Q: What does SevenNet-0 (machine-learned potential) give for MnFePtCo₉ (P3m1) ((0001) plane strained biaxially by +2%)?
A: The volume is 11.6 Å³ per atom.

Task: estimate the PBE+D3(BJ) result for Bi₂Sr₂CdCu₂O₈ (I4/mmm).
Answer: volume 14.4 Å³ per atom

Task: estimate the PBEsol result for Zn₃Pt₃Si₂ (Pmmm) (pressurized to 8 GPa).
Answer: volume 13.4 Å³ per atom

Q: What does PBEsol give for TiTa₂NbC₄ (Cm) ((010) plane strained biaxially by +3%)?
A: The volume is 11.2 Å³ per atom.

Task: estimate the PBE result for TaNbN2 (P-6m2).
Answer: volume 10.9 Å³ per atom

Q: What does PBE give for RhCo3Si4 (R3) (+0.8% biaxial strain in the (0001) plane)?
A: The volume is 11.6 Å³ per atom.

Q: What does PBEsol give for CaPbZr2O6 (Amm2)?
A: The volume is 13.8 Å³ per atom.

Task: estimate the SevenNet-l3i5 (machine-learned potential) result for A15 Ta3Si (Pm-3n).
Answer: volume 16.7 Å³ per atom

Q: What does PBEsol give for Li₃Al₂Bi₂ (C2/m)?
A: The volume is 22.9 Å³ per atom.

Task: estimate the MACE-MPA-0 (machine-learned potential) result for alpha-LiSiNO.
Answer: volume 10.1 Å³ per atom

Task: estimate the r2SCAN result for Ga₄Al₃As₇ (Cm) (Cm configuration, 52% heteroatomic pairs).
Answer: volume 22.8 Å³ per atom

Q: What does PBE+U give for SrP₂V₂O₈ (R3̄)?
A: The volume is 12.2 Å³ per atom.

Q: What does GFN1-xTB (tight binding) give for SnGeSi₄N₈ (Pm) ((001) plane strained biaxially by +3%)?
A: The volume is 12.1 Å³ per atom.

Task: estimate the PBE result for YFeCu (Imma) ((001) plane strained biaxially by +1%).
Answer: volume 16.6 Å³ per atom

Task: estimate the r²SCAN+D3(BJ) result for As4SeS (Pc).
Answer: volume 22.1 Å³ per atom

Q: What does PET-MAD-S 1.6 (machine-learned potential) give for HgZnTe₂ (P6₃mc)?
A: The volume is 31.9 Å³ per atom.

Q: What does PET-OMat-S (machine-learned potential) give for MnFeCo2 (P4mm) (+1% uniaxial strain along [100])?
A: The volume is 11.0 Å³ per atom.

Task: estimate the PBEsol result for rock-salt LaS (Fm-3m).
Answer: volume 24.4 Å³ per atom
In the lab, it shows a volume of 24.24 Å³/atom (diffraction).

Task: estimate the rev-vdW-DF2 result for WBiI (P6̄m2).
Answer: volume 25.5 Å³ per atom

Q: What does rev-vdW-DF2 give for B₆N₅P (Cm)?
A: The volume is 10.8 Å³ per atom.

Q: What does PBE give for SiGe (Imm2)?
A: The volume is 21.9 Å³ per atom.

Q: What does PW91 give for B3 HfN?
A: The volume is 14.8 Å³ per atom.
Experimentally, HfN (Fm-3m) has a volume of 11.53 Å³/atom (diffraction).

Q: What does PET-OMAD-S+D3(BJ) (machine-learned potential) give for In₄Se₃S (P3m1)?
A: The volume is 26.8 Å³ per atom.

Task: estimate the PBEsol result for Ba₂CdTeS₆ (I4/m).
Answer: volume 25.7 Å³ per atom